Calculated properties

With MACE-MPA-0 (machine-learned potential), we obtain for HfNb2VC4 in R3m an atomic volume of 11.1 Å^3/atom.

Calculations on a 2D form of C (in-plane ε_xx = ε_yy = +2%) with DFT (PBEsol) yield an avg. in-plane σ_2D (tension > 0) of 7.754 N/m.

With CHGNet 0.3.0 (machine-learned potential), we obtain for the lithium strontium iridium oxide LiSr₃IrO₆ in R3̄c ((0001) in-plane biaxial strain of -0.5%) an atomic volume of 13.9 Å^3/atom.

With GFN1-xTB (tight binding), we obtain for the tungsten molybdenum sulfide W₂MoS₉ in Cmmm (under 0.5 GPa pressure) an atomic volume of 27.3 Å^3/atom.

With DFT (r2SCAN), we obtain for the Nb-Ir compound NbIr₃ in Pm3̄m a compression modulus of 339 GPa.

Calculations on ordered Ti₀.₅Zr₀.₅N in P6̄m2 with DFT-LDA yield an atomic volume of 10.3 Å^3/atom.

Calculations on ordered SnS₀.₅Se₀.₅ in Pmn2₁ ((010) in-plane biaxial strain of -3%) with rev-vdW-DF2 yield a distance from S to its farthest first-shell neighbor of 2.697 Å and a perpendicular strain ε_⊥ along the (010) normal of 1.615 %.

With hybrid DFT (HSE06), we obtain for SmOCl in P4/nmm a largest atomic spin magnetic moment of 4.887 μB.

With DFT (PBE), we obtain for rutile SnO₂ in P4₂/mnm (remark: doubtful) an ε(0) of 12.8. In the lab, SnO2 (P42/mnm) shows a static permittivity of 13 (cassiterite, natural mineral grains).

Calculations on the yttrium scandium aluminum nitride YSc₂AlN₄ in I4/mmm (uniaxial [001] strain of -3.6%) with DFT (PBE) yield a lattice constant a of 4.664 Å, a cell parameter along the c axis of 8.514 Å, a volumetric mass density of 4.695 g/cc, a mean nearest-neighbour (NN) spacing of 2.084 Å, a minimum distance from Y to its nearest neighbors of 2.308 Å and a distance from Y to its farthest first-shell neighbor of 2.332 Å.

Calculations on ordered PbS₀.₂₅Se₀.₂₅Te₀.₅ in Pmm2 ((010) in-plane biaxial strain of -0.8%) with mBJ+SOC (remark: doubtful) yield an average electron effective mass of 0.08 m0.

With GW (G0W0@PBE), we obtain for wurtzite AlN in P63mc (-4.5% biaxial strain in the (11-20) plane) a calculated direct band gap of 6.030 eV. When unstrained AlN (wurtzite, P63mc) is measured, the band gap is 6.2 eV (300 K, direct).

With PBE+D3(BJ), we obtain for the magnesium tin oxide MgSn₅O₆ in P4mm ((001) in-plane biaxial strain of -0.75%) an average electron effective mass of 0.35 m0.

With rigid-ion Morse (force field), we obtain for alpha-quartz GeO2 in P3221 an atomic volume of 16.6 Å^3/atom. Experiment gives GeO2 (P3221) a volume of 13.54 Å³/atom (298 K, diffraction).

With MACE-MPA-0 (machine-learned potential), we obtain for HfZrN2 in P-3m1 an enthalpy of formation of -1.74 eV atom⁻¹.

Calculations on the Sc-Li-Sn compound ScLiSn in F4̄3m with DFT (PBE) yield a volumetric mass density of 4.473 g/cc, a mean nearest-neighbour (NN) spacing of 2.740 Å, a lattice constant a of 6.328 Å and a Li-site bond length averaged over the 8 nearest neighbours of 2.740 Å.

With DFT (PBEsol), we obtain for ordered Ge₀.₅Si₀.₅O₂ in Pmn2₁ ((001) biaxial strain, ε_∥ = +2.4%, ε_⊥ = 0) a calculated direct band gap of 2.240 eV.

Calculations on ordered Mg₀.₅Cd₀.₂₅Zn₀.₂₅O in P4/mmm ((100) in-plane biaxial strain of -1%) with DFT (PBE) yield an atomic volume of 10.9 Å^3/atom.

Calculations on ordered Ge₀.₃₇₅Si₀.₆₂₅ in Amm2 with SevenNet-l3i5 (machine-learned potential) yield a lowest ω_opt(Γ) (< 0 if imaginary) of 92.09 cm^-1.

With MACE-MPA-0 (machine-learned potential), we obtain for Li₂PBiO₆ in R3 an atomic volume of 10.8 Å^3/atom.

Calculations on In₂NSb in R3m with WC yield a mean density of states in a window of roughly ±0.2 eV centred on E_F of 0.361 states/eV per atom.

Calculations on ordered HgS₀.₂₅Se₀.₇₅ in Cm with DFT-LDA yield an atomic volume of 27.2 Å^3/atom.

Calculations on the Zr-Pt-Zn compound Zr₄PtZn in C2/m (+3% axial strain along [100] at fixed cross-section) with PET-OMat-S (machine-learned potential) yield a total energy per atom referenced to zero strain of 7.446 meV atom⁻¹ and a uniaxial stress σ (positive in tension) of 3.801 GPa.

Calculations on the barium iron niobium oxide Ba₂FeNbO₆ in P4/mmm with DFT (PBE) yield a lattice constant a of 4.032 Å, a cell parameter along the c axis of 8.415 Å, a volumetric mass density of 6.305 g/cc, a mean nearest-neighbour (NN) spacing of 2.157 Å, a minimum distance from O to its nearest neighbors of 1.972 Å and a distance from O to its farthest first-shell neighbor of 2.016 Å.

With AM05, we obtain for C15 Mg2La in Fd-3m a calculated bandgap of 0.00 eV. In experiments on it, the band gap is 0 eV (C15, a metal, no gap).

Calculations on ordered GaSe₀.₇₅S₀.₂₅ in P3m1 with DFT-LDA yield an enthalpy of formation of -0.61 eV atom⁻¹.

With DFT (PBEsol), we obtain for Si₂GeO₆ in C222 a calculated direct band gap of 4.830 eV.

Calculations on In₂GaPAs₂ in Cm ((001) in-plane biaxial strain of +2%) with SevenNet-l3i5 (machine-learned potential) yield a lowest ω_opt(Γ) (< 0 if imaginary) of 67.24 cm^-1.

Calculations on ordered Mg₀.₅Zn₀.₅O in P3m1 ((0001) in-plane biaxial strain of -1.5%) with HSE06@PBE yield a calculated bandgap of 3.10 eV. Experimentally, Mg0.5Zn0.5O (alloy) has a band gap of 4.5 eV (film, metastable solid solution).

Calculations on the manganese aluminum carbide Mn₃AlC in Pm3̄m with DFT-LDA (remark: doubtful: it includes the strain energy of another functional's geometry) yield an enthalpy of formation of -0.05 eV atom⁻¹.

Calculations on ordered Cd₀.₅Zn₀.₅S in P4̄m2 ((001) in-plane biaxial strain of +0.75%) with MACE-MPA-0 (machine-learned potential) yield a total energy per atom referenced to zero strain of 0.501 meV atom⁻¹ and a direction-averaged in-plane stress σ_ip (positive for tension) of 0.466 GPa.

With SevenNet-0 (machine-learned potential), we obtain for the beryllium zinc oxide Be₃ZnO₄ in Amm2 a shear modulus (VRH average) of 78.96 GPa and a Hill Young's modulus E_H of 204.6 GPa.